Crystal	Symmetry	Case	Functional	Remark	Result	experiment
hexagonal cadmium telluride	-	hexagonal wurtzite as starting point	PBEsol	-	formation enthalpy -0.38 eV/atom	CdTe (β, F-43m): formation enthalpy = -100 kJ/mol
Cd$_{2}$Mn$_{3}$O$_{8}$	No. 12	-	PBE+U	-	lattice parameter a 10.90 angstrom; lattice parameter b 5.926 angstrom; cell length c 5.038 angstrom; lattice parameter β (conventional cell) 108.6 degrees	a = 10.8, b = 5.8, c = 4.93 Å (powder X-ray diffraction, on the paper's own axes)
LaScCO	No. 160	-	r2SCAN	doubtful: so small a gap may close between the k-points	calculated band gap 0.05 eV	-
Pb$_{3}$Ge$_{2}$Te$_{5}$	No. 166	+2% (10$\bar{1}$0) biaxial strain	PBEsol	-	perpendicular strain ε$_{⊥}$ along the (10$\bar{1}$0) normal -1.634 %	-
NaBiHf2O6	R3	at 4 GPa	HSEsol	-	calculated band gap 4.09 eV	-
strontium aluminum niobate	No. 87	-	MACE-MPA-0 (machine-learned potential)	-	average volume per atom 12.2 A^3/atom	-
TaHf$_{3}$Si$_{3}$Ge	No. 6	-	PET-MAD-S 1.6 (machine-learned potential)	without LO-TO splitting	highest Γ-point phonon frequency 434 cm-1	-
ZrW2TiSi4	Pmm2	at 8 GPa	PET-OMat-S (machine-learned potential)	-	average volume per atom 15.0 A^3/atom	-
TaVO$_{5}$	No. 6	-	PBEsol	-	calculated density 6.005 g cm⁻³; ⟨d$_{NN}$⟩ 1.813 angstrom; lattice parameter a 3.786 angstrom; lattice parameter b 3.628 angstrom; cell length c 6.425 angstrom; lattice parameter β (conventional cell) 102.3 degrees	-
MnPtAgPb	No. 216	-	PW91	-	total magnetic moment per atom 1.07 Bohr magnetons per atom	-
Ba$_{2}$CaAs$_{2}$	No. 36	+2.4% (001) biaxial strain	HSE06@PBE	-	calculated band gap 1.61 eV	-
CaZrSi2	Amm2	-	MACE-MPA-0 (machine-learned potential)	-	average volume per atom 19.9 A^3/atom	-
Al3InN4	I4/mmm	-	PBEsol	-	calculated band gap 2.25 eV	-
Cs$_{4}$ZnCl$_{6}$	No. 229	uniaxial strain ε = +3% along [001]	HSE06@PBE	-	calculated band gap 5.20 eV	-
W3MoS8	P-6m2	+0.5% uniaxial strain along [1-100]	PBE+D3(BJ)	-	strain energy per atom 0.315 meV atom⁻¹; axial stress under uniaxial loading (tensile positive) 1.157 GPa	-
Rb2Mg2SbBi	P4mm	-	HSE06@PBE	-	calculated band gap 1.22 eV	-